Calculated properties

Calculations on K₂VMnF₆ (space group #225) with GGA-PBEsol yield a volume of 14.2 Å3/atom. With HISS, we obtain for AgAuSn (space group #107) a volume of 19.9 Å3/atom. Calculations on AlNbO4 (space group Cmmm) with GGA-PBEsol yield a volume of 10.3 Å3/atom. Calculations on CdInPS (space group #160) with GGA-PBEsol yield a volume of 25.0 Å3/atom. With CHGNet 0.3.0 (machine-learned potential), we obtain for Li₂PtH₆ (space group #225) (under biaxial strain of +2.4% in the (001) plane) a volume of 8.6 Å3/atom. With PET-OMAD-S+D3(BJ) (machine-learned potential), we obtain for LiZrPdGa (space group F-43m) a volume of 14.8 Å3/atom. Calculations on NiSi2 (space group Fm-3m) (+1% biaxial strain in the (001) plane) with r²SCAN+rVV10 yield a volume of 13.0 Å3/atom. Experiment gives unstrained NiSi2 (Fm-3m) a volume of 13.17 Å³/atom (diffraction). Calculations on WMo₃Se₇Te (space group #156) (under 4.5 GPa pressure) with r²SCAN+D3(BJ) yield a volume of 19.5 Å3/atom. Calculations on MgScTiCSn (space group #47) with MACE-MPA-0 (machine-learned potential) yield a volume of 16.9 Å3/atom. With DFT-LDA, we obtain for chalcopyrite ZnSnAs₂ (space group #122) a volume of 24.3 Å3/atom. In experiments on it, the volume is 25.04 Å³/atom (diffraction). With r²SCAN, we obtain for Ag3PSe4 (space group P-43m) a volume of 25.2 Å3/atom. With PET-MAD-S 1.6 (machine-learned potential), we obtain for HfZrPd₄ (space group #65) a volume of 17.0 Å3/atom. Calculations on SrCaSc4O8 (space group F-43m) (+2.25% biaxial strain in the (110) plane) with r²SCAN yield a volume of 14.1 Å3/atom. Calculations on GaBAsSb (space group #25) with r²SCAN-L yield a volume of 20.7 Å3/atom. With PET-OMat-S (machine-learned potential), we obtain for In₅Ga₃Sb₈ (space group #119) a volume of 34.1 Å3/atom. Calculations on Pb2SeS3 (space group Pm) with SG4 yield a volume of 26.9 Å3/atom. With BLYP, we obtain for Y₄ZnSi₃ (space group #123) a volume of 23.1 Å3/atom. With r²SCAN+rVV10, we obtain for Hg5S2Se2Te (space group R3m) a volume of 28.7 Å3/atom. Calculations on Co4ZrTaSi4 (space group Cmmm) (+1.6% biaxial strain in the (001) plane) with rev-vdW-DF2 yield a volume of 13.3 Å3/atom. Calculations on SiGe3O8 (space group P-4) with HSE yield a volume of 16.1 Å3/atom. Calculations on Cd₂MgHg₂ZnS₆ (space group #8) (under biaxial strain of -1% in the (001) plane) with GGA-PBEsol yield a volume of 23.3 Å3/atom. With PET-OMat-S (machine-learned potential), we obtain for Pt₂NiRu₅ (space group #139) a volume of 13.9 Å3/atom. With vdW-DF-cx, we obtain for NOClF₄ (space group #108) (under 3 GPa pressure) a volume of 13.1 Å3/atom. With GGA-PBEsol, we obtain for NiFe3 (space group Pmmm) (remark: doubtful) a volume of 10.4 Å3/atom.